orthorhombic CsPbCl3 (Pnma)
functional: PBE0@PBE
calculated energy gap: 4.99 eV

ThSi (Pnma)
functional: r2SCAN+SOC
near-Fermi-level density of states (DOS, window half-width ≈ 0.2 eV): 0.550 states/eV per atom

LiMg$_2$Mn$_3$O$_8$ (R3m, No. 160), -3.6% biaxial strain parallel to (0001)
functional: DFT (PBEsol)
total magnetic moment per atom: 0.57 μ_B/atom

CdBe$_2$Ge$_2$ (P4/nmm, No. 129)
functional: PET-OMAD-S (machine-learned potential)
lowest optical phonon frequency at Γ (imaginary shown as negative): -54.63 cm-1

M-type LuTaO4 (C2/c)
functional: PBE0@PBE
calculated energy gap: 6.64 eV

Si$_4$GeSn$_3$ (Cmm2, No. 35)
functional: PET-OMAD-S (machine-learned potential)
Debye temperature from elastic wave velocities: 290.1 K

Ni$_2$PI (P3m1, No. 156)
functional: MACE-MPA-0 (machine-learned potential)
remark: doubtful: it relaxed to a cell whose proportions differ from the given one's by over 8%; without LO-TO splitting
maximum zone-center phonon frequency (no LO-TO splitting): 302 cm-1

BiAlO3 (R3m), +0.75% uniaxial strain along [11-20]
functional: AM05
conduction-band effective mass: 0.31 m0

zinc-blende ZnSe (F-43m, No. 216)
functional: PBE+D3(BJ)
atomic volume: 22.5 Å3/atom
experiment: volume = 22.55 Å³/atom (diffraction)

CdHgSSe (P3m1, No. 156), -3% biaxial strain parallel to (0001)
functional: DFT (PBEsol)
strain component in the direction normal to (0001): 2.791 %

Li$_2$CdSiS$_4$ (I-4, No. 82), under uniaxial strain of -1% in the [001] direction
functional: DFT (PBE)
ε$_s$: 8.0

palladium (Pd) (Fm-3m, No. 225)
functional: DFT-LDA
atomic volume: 14.2 Å3/atom
experiment: volume = 14.75 Å³/atom (diffraction)

Hf$_2$WTaO$_8$ (Cmmm, No. 65), -2% biaxial strain parallel to (001)
functional: DFT-LDA
E(ε) − E(0): 10.85 meV/atom
half-trace of the in-plane stress tensor (compression negative): -7.069 GPa

orthorhombic lithium copper vanadate, -3% biaxial strain parallel to (010)
functional: MACE-MPA-0 (machine-learned potential)
E(ε) − E(0): 8.844 meV/atom
half-trace of the in-plane stress tensor (compression negative): -4.550 GPa

WCrO$_6$ (P2$_1$, No. 4)
functional: DFT (PBEsol)
atomic volume: 13.0 Å3/atom

PtIrSi$_2$ (Pmn2$_1$, No. 31), +2% biaxial strain parallel to (001)
functional: PET-OMat-S (machine-learned potential)
atomic volume: 15.2 Å3/atom

CeCdCuO$_4$ (I4mm, No. 107)
functional: DFT (PBEsol)
formation energy from the elements: -1.85 eV per atom

SnCoZr2Ge3 (Cmcm)
functional: DFT (PBE)
formation energy from the elements: -0.42 eV per atom

normal spinel magnesium gallium oxide, -3% biaxial strain parallel to (001)
functional: HSE06@PBE
calculated energy gap: 5.06 eV

VCo$_3$N (Pm-3m, No. 221), +1% biaxial strain parallel to (001)
functional: DFT (PBE)
atomic volume: 10.7 Å3/atom

HfWTi2O8 (Cmmm)
functional: PBEsol+U
near-Fermi-level density of states (DOS, window half-width ≈ 0.4 eV): 0.286 states/eV per atom
degree of spin polarisation around E$_F$: 57.57 %
largest on-site spin moment: 0.977 Bohr magnetons

Ru$_5$Pt (P-6m2, No. 187)
functional: DFT (PBEsol)
atomic volume: 13.6 Å3/atom

Pt$_2$S$_2$SeTe (C2/m, No. 12), under uniaxial strain of -1% in the [010] direction
functional: rev-vdW-DF2
atomic volume: 21.3 Å3/atom

CsCl-type RuHf
functional: r2SCAN meta-GGA
atomic volume: 16.8 Å3/atom
experiment: volume = 16.90 Å³/atom (diffraction)